DFT results

TiZrSnSiO8 (space group P-1) / optB88-vdW / hole effective mass (harmonic mean over directions) 1.896 m0
MoSeTe (space group P6_3mc) / LDA / hole effective mass (harmonic mean over directions) 1.090 m0
SSb2Te2 (space group R3m) / PBEsol+D3(BJ) / hole effective mass (harmonic mean over directions) 0.173 m0
S5Se3Sn3Zr (space group P1) / r²SCAN+D3(BJ) (remark: doubtful) / hole effective mass (harmonic mean over directions) 0.591 m0
Br2Ca4I2Si (space group P-42m) / LDA (remark: doubtful: the gap is so narrow that the bands may be inverted) / hole effective mass (harmonic mean over directions) 0.477 m0
ordered W0.25Mo0.75S2 (space group Cm), 2D slab, 2-layer / PBE+D3(BJ) / hole effective mass (harmonic mean over directions) 0.962 m0
Ba2O9SrTi2Zr (space group P-3m1) / PBEsol (remark: doubtful) / hole effective mass (harmonic mean over directions) 1.192 m0
ordered AlP0.6As0.4 (space group Imm2) / PBEsol / hole effective mass (harmonic mean over directions) 0.298 m0 / shear modulus (VRH average) 43.20 GPa / E_Hill 109.8 GPa / Poisson's ratio (Hill) 0.271 / empirically predicted hardness H_V 6.524 GPa
1T-hafnium disulphide (space group P-3m1), 2D slab, 2-layer / LDA / hole effective mass (harmonic mean over directions) 0.241 m0
SrHfTaNbO8 (space group Cm) / PBEsol (remark: doubtful) / hole effective mass (harmonic mean over directions) 3.506 m0
3R-molybdenum diselenide (space group R3m) / LDA / hole effective mass (harmonic mean over directions) 0.888 m0 [experiment: MoSe2 (P63/mmc): hole mass 0.6 m_e (monolayer, 80 K, micro-ARPES)]
ordered Hf0.75Zr0.25S2, 2D slab / PBEsol / hole effective mass (harmonic mean over directions) 0.246 m0